| formula | space group | case | functional | remark | result | experiment |
|---|---|---|---|---|---|---|
| RbC2N2I3 | Pmmn | - | HSE06 hybrid DFT | - | theoretical largest spacing between adjacent energy levels near the Fermi level 4.012 eV; theoretical gap between the highest occupied and lowest unoccupied levels 4.012 eV | - |
| Li2CaBr4 | C2/m | point defect S_Br (3-fold site), site fraction 1/20 | r²SCAN0 | doubtful | theoretical largest spacing between adjacent energy levels near the Fermi level 3.688 eV | - |
| K2NaInBr4 | P2/m | - | DD-r²SCANH | - | theoretical largest spacing between adjacent energy levels near the Fermi level 5.030 eV; theoretical gap between the highest occupied and lowest unoccupied levels 5.030 eV | - |
| Sc4In3N7 | R3 | - | HSE06 hybrid DFT | - | theoretical largest spacing between adjacent energy levels near the Fermi level 3.015 eV; theoretical gap between the highest occupied and lowest unoccupied levels 3.015 eV | - |
| AgCrTiS4 | P2 | - | r²SCAN+rVV10 | - | theoretical largest spacing between adjacent energy levels near the Fermi level 0.260 eV; theoretical gap between the highest occupied and lowest unoccupied levels 0.260 eV | - |
| KCuHfS3 | Cmcm | - | DFT (PBEsol) | - | theoretical largest spacing between adjacent energy levels near the Fermi level 0.626 eV; theoretical gap between the highest occupied and lowest unoccupied levels 0.626 eV | band gap = 1.7 eV (powder, diffuse reflectance) |
| Ga2SSe2 | Imm2 | point defect Te_Se, site fraction 1/18 | HSE06 hybrid DFT | - | theoretical largest spacing between adjacent energy levels near the Fermi level 2.449 eV; theoretical gap between the highest occupied and lowest unoccupied levels 2.449 eV | - |
| open-framework Si (Si24) | - | point defect Fe_Si (site 1 of 3), site fraction 1/36 | HSE06 hybrid DFT | - | theoretical largest spacing between adjacent energy levels near the Fermi level 0.828 eV; theoretical gap between the highest occupied and lowest unoccupied levels 0.828 eV | undoped Si (orthorhombic o-Si24 (CAS zeolite type), Cmcm): band gap = 1.3 eV (quasidirect, approximate) |